Se5WZr (space group I4mm, no. 107) by DFT-PBE (remark: doubtful) → atomic volume 41 Å³/atom
rhombohedral BiAlO3 (space group R3c), at 5 GPa by DFT-PBEsol → atomic volume 11 Å³/atom
Ag3Fe3Ga2 (space group Pmmm, no. 47) by PET-OMat-S (machine-learned potential) → atomic volume 15 Å³/atom
AsPd2 (space group Cmc2_1, no. 36), biaxial ε_∥ = +1.5%, (001) plane by DFT-PBE → atomic volume 16 Å³/atom; vs observed: unstrained AsPd2 (Cmc21): volume 14.98 Å³/atom (diffraction)
S4ScSi4V2Y (space group I4mm, no. 107), biaxial ε_∥ = +1.6%, (001) plane by PET-MAD-S 1.6 (machine-learned potential) → atomic volume 16 Å³/atom
Pt4GeSi3 (space group Pm), +0.5% uniaxial strain along [010] by DFT-PBE → atomic volume 16 Å³/atom
NbSe5Te3W3 (space group Cm, no. 8), biaxial ε_∥ = +3%, (100) plane by rev-vdW-DF2 → atomic volume 24 Å³/atom
Y2InSn5 (space group I4/mmm) by MACE-MPA-0 (machine-learned potential) → atomic volume 26 Å³/atom
AlAs2Ga2N (space group P3m1, no. 156), biaxial ε_∥ = +1.5%, (0001) plane by PET-OMAD-S (machine-learned potential) → atomic volume 19 Å³/atom
ZrSi2O6 (space group C2) by DFT-PBE → atomic volume 16 Å³/atom
Ni2In3 (space group P-3m1), at 3 GPa by PET-OMat-S (machine-learned potential) → atomic volume 18 Å³/atom; vs observed: Ni2In3 (P-3m1) at ambient pressure: volume 17.65 Å³/atom (diffraction)
AlGaIn2O6 (space group R3, no. 146), biaxial ε_∥ = +1.6%, (0001) plane by DFT-PBE → atomic volume 11 Å³/atom
B8CrMo (space group C2/m, no. 12) by PET-OMat-S (machine-learned potential) → atomic volume 8 Å³/atom
Cd2S3Sn2Te (space group Pmmm, no. 47), at 4 GPa by WC → atomic volume 23 Å³/atom
GeSi2 (space group P-3m1, no. 164) by DFT-PBEsol → atomic volume 21 Å³/atom
GaLiO4Si (space group I2_12_12_1, no. 24), at 3 GPa by DFT-PBEsol → atomic volume 10 Å³/atom; vs observed: GaLiO4Si (R3) at ambient pressure: volume 11.64 Å³/atom (diffraction)
B2NP (space group R3m), -2.4% biaxial strain in the (0001) plane by GFN1-xTB (tight binding) → atomic volume 9 Å³/atom
BrCdSbSn (space group Pmmn, no. 59), under uniaxial strain of -0.75% in the [010] direction by DFT-PBEsol → atomic volume 27 Å³/atom
Tb2Co7B3 (space group P6/mmm) by DFT-PBE → atomic volume 12 Å³/atom
Cl4K2Pd (space group P4/mmm, no. 123), biaxial ε_∥ = +1.5%, (001) plane by DFT-PBEsol → atomic volume 29 Å³/atom; vs observed: unstrained Cl4K2Pd (P4/mmm): volume 28.77 Å³/atom (diffraction)
Al2InO6Sc (space group R3, no. 146), biaxial ε_∥ = -3%, (0001) plane by PET-OMAD-S (machine-learned potential) → atomic volume 10 Å³/atom
Co3Ni2Si10 (space group I4/mmm, no. 139), biaxial ε_∥ = -0.8%, (110) plane by MACE-MPA-0 (machine-learned potential) → atomic volume 13 Å³/atom
Er2GeNiSi (space group C2/m, no. 12) by DFT-PBE → atomic volume 19 Å³/atom
MnO3Sr (space group I4/mcm, no. 140) by DFT-PBEsol → atomic volume 11 Å³/atom; vs observed: MnO3Sr (P63/mmc): volume 11.64 Å³/atom (diffraction)